Simulation summary

Crystal, Symmetry, System, experimental value, Method, Atomic volume [Å^3/atom]
Y5ScZn6, Immm, -, -, PET-MAD-S 1.6 (machine-learned potential), 22.0
monoclinic CBr4, C2/c, -, volume = 31.88 Å³/atom (diffraction), HSE06+D3(BJ), 29.4
TiTa2NiSi4, Pmm2, at 3 GPa, -, HSE06, 14.2
Hf2TlC MAX phase, -, -3% uniaxial deformation along [0001], -, PBEsol, 17.1
Ta5Co, P4/mmm, -, -, PBEsol, 16.4
AgCuIn2S4, Fmm2, -, -, r2SCAN, 22.8
Hf2GaC, R3m, at 6 GPa, -, PBEsol, 15.4
MgTaNi2, P4/mmm, -, -, SevenNet-l3i5 (machine-learned potential), 14.9